Y$_2$Sc$_2$InN$_5$ (yttrium scandium indium nitride) (P1, no. 1) (P1-ordered, unlike-pair fraction 63%) was studied in PBEsol, where its hole mass (harmonic mean over directions) equals 0.867 m_e and its energy relative to the C2/m order equals 5.053 meV/atom.

Within LDA+U, CuSO$_3$ (P2$_1$/m, no. 11) is found to have a calculated smallest direct gap of 1.094 eV.

Within PBEsol, Cs$_3$AgO (cesium silver oxide) (P6$_3$/mmc, no. 194) is found to have a shear modulus (Hill average) of 3.98 GPa, a Young's modulus (Hill average) of 10.24 GPa, an elastic constant C11 of 15.14 GPa, an elastic constant C12 of 4.40 GPa and an elastic constant C13 of 1.73 GPa.

Within LDA, AlB$_3$N$_3$P (P3m1, no. 156) is found to have a formation energy of -1.0 eV/atom.

ordered Mg$_{0.5}$Zn$_{0.5}$O (P4mm, no. 99) was studied in rev-vdW-DF2, where its density equals 3.278 g/cm³, its mean distance to the nearest neighbour equals 2.000 Å, its lattice constant a equals 3.999 Å, its lattice constant c equals 3.854 Å and its mean distance from the Zn site to its 4 nearest neighbours equals 2.000 Å.

Within PBE, Ti$_3$Nb$_2$N$_5$ (titanium niobium nitride) (Immm, no. 71) (under biaxial strain of +1% in the (001) plane) is found to have a density of states within about 0.2 eV of the Fermi level of 0.470 states/eV per atom.

Within rigid-ion Morse (force field), tetragonal SZO (I4/mcm, no. 140) (-1.6% strain applied along the [001] axis) is found to have an energy relative to the unstrained cell of 4.472 meV/atom and a uniaxial stress, positive in tension of -6.551 GPa.

ordered NiZr$_{0.5}$Ti$_{0.5}$O$_3$ (R3, no. 146) was studied in PW91 (remark: doubtful: it includes the strain energy of another functional's geometry), where its formation energy equals -2.2 eV/atom.

Within PBE+D3(BJ), WSSe (P-3m1) (+1.2% biaxial strain in the (0001) plane) is found to have an energy relative to the unstrained cell of 4.189 meV/atom and a mean in-plane stress, positive in tension of 3.048 GPa.

Within PET-OMat-S (machine-learned potential), PtNi$_3$Si$_4$ (platinum nickel silicide) (Pm, no. 6) (under biaxial strain of -1.5% in the (001) plane) is found to have an energy relative to the unstrained cell of 4.841 meV/atom and a mean in-plane stress, positive in tension of -4.037 GPa.

ordered EuS$_{0.5}$Te$_{0.5}$ (P4/mmm, no. 123) (+1% strain applied along the [001] axis) was studied in PBE, where its lattice constant a equals 4.393 Å, its lattice constant c equals 6.294 Å, its density equals 6.337 g/cm³, its mean distance to the nearest neighbour equals 3.107 Å, its shortest distance from Te to its first shell of neighbours equals 3.107 Å and its longest distance from Te to its first shell of neighbours equals 3.147 Å.

Within MACE-MPA-0 (machine-learned potential), zinc tin nitride (R$\bar{3}$m, no. 166) (in the unit cell of ZnGeN$_2$) is found to have a bulk modulus of 323 GPa.

Within SevenNet-l3i5 (machine-learned potential), PNbO4 (Cmmm) is found to have a volume of 10 Å³/atom.

Within SevenNet-0 (machine-learned potential), Rb$_4$Pd$_3$Ni$_3$S$_8$ (rubidium palladium nickel sulfide) (C2, no. 5) is found to have a bulk modulus of 21 GPa.

Within EAM (force field), the Al-Fe-Co-Ni compound Al$_3$FeCo$_2$Ni$_2$ (I4mm, no. 107) (+1.6% strain applied along the [100] axis) is found to have a volume of 13 Å³/atom.

ordered Hf$_{0.25}$Ti$_{0.75}$Si (Pm, no. 6) (+2.4% strain applied along the [001] axis) was studied in PBE, where its density of states within about 0.2 eV of the Fermi level equals 0.303 states/eV per atom.

Within r2SCAN, Nb$_2$CSi (Pmmn, no. 59) is found to have a longest distance from C to its first shell of neighbours of 2.403 Å.

Within PBE, the Yb-Mg-Bi compound YbMg$_2$Bi$_2$ (P$\bar{3}$m1, no. 164) (under biaxial strain of +2.4% in the (0001) plane, other dimensions fixed) is found to have a lowest optical phonon at the zone centre (negative if imaginary) of 51.87 cm⁻¹.

YKSi$_2$O$_6$ (P4/mmm, no. 123) (P = 4 GPa) was studied in PBEsol, where its volume equals 9 Å³/atom.

Within PBEsol, VMoP$_2$I$_2$ (P$\bar{6}$m2, no. 187) (P = 1.5 GPa) is found to have a calculated band gap of 0.0 eV.

Within PET-OMAD-S+D3(BJ) (machine-learned potential), ordered In$_{0.75}$Ga$_{0.25}$Te$_{0.5}$Se$_{0.5}$ (P3m1, no. 156) is found to have an elastic constant C44 of 12.95 GPa.

Within r2SCAN, ordered VSi$_{0.5}$Ge$_{0.5}$ (Pmmm, no. 47) (remark: doubtful: it includes the strain energy of another functional's geometry) is found to have a formation energy of -0.2 eV/atom.

A nanosheet of HfSTe was studied in MS2 (remark: doubtful), where its work function equals 4.7 eV.

Within MACE-MPA-0 (machine-learned potential), KTlI$_2$ (potassium thallium iodide) (P4/mmm, no. 123) is found to have an elastic constant C44 of 4.15 GPa, a Poisson's ratio (Hill average) of 0.297, a longitudinal speed of sound in a polycrystal of 2.111 km/s, a transverse speed of sound in a polycrystal of 1.134 km/s and an elastic Debye temperature of 110.0 K.

HfVO$_4$ (hafnium vanadium oxide) (P2$_1$, no. 4) (under biaxial strain of +3% in the (010) plane) was studied in PBE, where its longest distance from V to its first shell of neighbours equals 2.176 Å and its strain normal to the (010) plane equals -3.094 %.

A sheet of YSb3Te6 was studied in PBEsol, where its mean distance to the nearest neighbour equals 2.966 Å, its height between the outermost atoms equals 7.371 Å, its lattice constant a equals 4.239 Å, its lattice constant b equals 7.402 Å and its mean distance from the Y site to its 6 nearest neighbours equals 3.057 Å.

Ca$_2$TiVO$_6$ (calcium titanium vanadium oxide) (P4/mmm, no. 123) was studied in PBEsol, where its density equals 4.161 g/cm³, its mean distance to the nearest neighbour equals 2.048 Å, its lattice constant a equals 3.796 Å, its lattice constant c equals 7.614 Å and its mean distance from the V site to its 6 nearest neighbours equals 1.891 Å.

In the lab, NbP (I41md) shows a C44 of 109 GPa (tetragonal non-centrosymmetric, single crystal, 77 K, ultrasound pulse-echo). Within optB88-vdW, niobium phosphide (I4$_1$md, no. 109) is found to have an elastic constant C44 of 94.28 GPa, a Poisson's ratio (Hill average) of 0.261, a longitudinal speed of sound in a polycrystal of 7.129 km/s, a transverse speed of sound in a polycrystal of 4.056 km/s and an elastic Debye temperature of 530.4 K.

Measurements on LiNbO3 (R3c) find a volume of 10.55 Å³/atom (diffraction). LN (Pnma, no. 62) was studied in PBE, where its volume equals 11 Å³/atom.

In the lab, unstrained Ni2CuSn (D0_3, Fm-3m) shows a = 5.934 Å. Ni2CuSn (Fm-3m) (+2.4% uniaxial strain along [111]) was studied in PBE, where its lattice constant a equals 6.017 Å, its density equals 9.143 g/cm³, its mean distance to the nearest neighbour equals 2.584 Å, its shortest distance from Cu to its first shell of neighbours equals 2.581 Å, its longest distance from Cu to its first shell of neighbours equals 2.679 Å and its mean transverse strain equals -0.623 %.

Bi2CrFeO6 (R3) was studied in PBEsol (remark: not the ground state), where its volume equals 12 Å³/atom.

the Co-Ag compound CoAg (R$\bar{3}$m, no. 166) (P = 6 GPa) was studied in PBE, where its volume equals 14 Å³/atom.